Calculated properties

formula, symmetry, expt., theory, largest local moment [Bohr magnetons], μ_0M_s [T], energy gain of the FM state over the most stable alternative spin configuration [meV per magnetic atom]
infinite-layer SrFeO2, P4/mmm, "ordered moment = 3.6 μB (for Fe, 10 K, neutron powder diffraction)", r2SCAN, 3.30, 0.00, -141